Simulation summary

We ran rev-vdW-DF2 on Pt3S2Se4 in #12 and found that its volume per atom is 20.1 A^3/atom.

We ran PBEsol on Cu3TaTe4 in P-43m and found that its volume per atom is 25.2 A^3/atom.

We ran GFN1-xTB (tight binding) on 2H-WSe2 (+1.5% equibiaxial strain in (0001)) and found that its volume per atom is 19.3 A^3/atom. In experiments on unstrained WSe2 (P63/mmc), the volume is 20.15 Å³/atom (diffraction).

When CsAgFCl in #123 is calculated with PET-MAD-S 1.6 (machine-learned potential), the volume per atom is 29.7 A^3/atom.

When Mn6IrNiN2 in #123 is calculated with r2SCAN, the volume per atom is 10.1 A^3/atom.

When HfTi8 in #38 (-1% equibiaxial strain in (001)) is calculated with PET-MAD-S 1.6 (machine-learned potential), the volume per atom is 17.5 A^3/atom.

We ran LDA on ZnCdHg2S2Te2 in #156 and found that its volume per atom is 27.3 A^3/atom.

We ran rigid-ion Morse (force field) on SnTi3O8 in #65 and found that its volume per atom is 10.8 A^3/atom.

When Zn2AlTaO6 in #225 is calculated with MACE-MPA-0 (machine-learned potential), the volume per atom is 11.2 A^3/atom.

When CoNi3Si8 in Pmmm is calculated with r2SCAN, the volume per atom is 12.7 A^3/atom.

When RbAu4In6 in P-6m2 is calculated with r2SCAN, the volume per atom is 23.7 A^3/atom. Measurements on RbAu4In6 (P-6m2) find a volume of 23.05 Å³/atom (293 K, diffraction).

When Ge5C7 in Cm (at 4 GPa) is calculated with PET-OMat-S (machine-learned potential), the volume per atom is 12.3 A^3/atom.